DFT results

With PBE, we obtain for ordered Ga₀.₅Al₀.₅Bi (P-4m2) (-1% uniaxial strain along [001]) an energy relative to the unstrained cell of 0.389 meV/atom and a uniaxial stress, positive in tension of -0.365 GPa.
With HSE06@PBE, we obtain for In2GeSiO7 (Cm) (-0.75% biaxial strain in the (100) plane) a calculated band gap of 4.01 eV.
With PBE0, we obtain for α-GeS (+1% biaxial strain in the (100) plane) a calculated smallest direct gap of 2.776 eV. In experiments on unstrained GeS (Pnma), the smallest direct gap is 1.7 eV (single crystal, 20 K, photoreflectance).
With r2SCAN+D3(BJ), we obtain for NbW₂MoS₈ (Pmm2) (+1% biaxial strain in the (010) plane) a lattice constant a of 3.245 Å, a lattice constant b of 12.16 Å, a lattice constant c of 5.623 Å, a density of 6.083 g/cm³, a mean distance to the nearest neighbour of 2.418 Å and a shortest distance from S to its first shell of neighbours of 2.409 Å.
Calculations on Ga₂S₂Te (I4₁md) (+3.6% biaxial strain in the (001) plane, other dimensions held) with LDA (remark: doubtful) yield a hole mass (harmonic mean over directions) of 1.824 m_e.
With PBEsol, we obtain for a sheet of Sb2SeTe2 (-0.5% biaxial strain in its plane) (remark: doubtful) an ionization energy of 5.43 eV.
Calculations on a sheet of MnCdCl4 with HSE06 yield a largest spin moment on one atom of 4.556 μB.
Calculations on TaVN₂ (P3m1) (-1% biaxial strain in the (0001) plane) with LDA yield a calculated band gap of 0.00 eV.